Computed values

CuInSSe (space group R3m), neutral copper self-interstitial, 28 atoms/cell; PBE; calculated gap between filled and empty levels 0.000 eV
niobium disulfide (space group P6₃/mmc), two-dimensional structure, N = 2 layers; PBE+D3(BJ); mean distance to the nearest neighbour 2.466 Å; height between the outermost atoms 8.948 Å; mean spacing of the layers 5.808 Å
tungsten mononitride (space group P6₃mc), (101̄0) face, thickness t = 7.5 Å; PET-OMAD-S (machine-learned potential); surface energy 1.55 J/m2
alpha-quartz silica (space group P3₂21), (0001) face, thickness t = 9.1 Å; PBEsol (remark: doubtful: the pseudopotential, basis or grid may have caused an error); mean distance to the nearest neighbour 1.603 Å; shortest distance between two atoms 1.529 Å
AsGaInSb (space group Pmm2), (1 0 0) face, thickness t = 10.9 Å; HSEsol; ionization energy 4.99 eV
BeHgZnTe3 (space group Cm), (010) surface, 4.3 Å film; PBEsol; electron affinity 3.45 eV
MoS₄W (space group P6̄m2), neutral tungsten on the molybdenum site, 24 atoms/cell; B3LYP (remark: doubtful: the step to a band edge, which was taken from another method's bands, may not hold here); calculated widest gap near the Fermi level 1.865 eV; calculated gap between filled and empty levels 1.865 eV; vs observed: undoped MoS4W (alloy, P63/mmc): band gap 1.4 eV (photoluminescence at ambient conditions)
AlNb₆Sn (space group Pm3̄); r2SCAN (remark: doubtful: the cell and its end members may not have kept one structure); energy of mixing from Nb3Al and Nb3Sn in the Pm-3n structure 5.468 meV/atom
LiNbO3-type lithium tantalate, palladium dopant on a lithium site, 1 out of 8; B3LYP (remark: doubtful); calculated widest gap near the Fermi level 1.585 eV; vs observed: undoped LiTaO3 (R3c): band gap 4.8 eV
GaAlS3 (space group Cc), (010) surface, 9.6 Å film; HSE06@PBE; calculated band gap 3.12 eV
chalcopyrite copper indium diselenide, (1 1 0) face, thickness t = 4.2 Å; SevenNet-l3i5+D3(BJ) (machine-learned potential); surface energy 0.47 J/m2
magnesium antimonate (space group P4₂/mnm), (1 0 0) face, thickness t = 9.4 Å; HSEsol; calculated band gap 3.36 eV; vs observed: bulk MgSb2O6 (P42/mnm): optical gap 4.3 eV (powder, optical)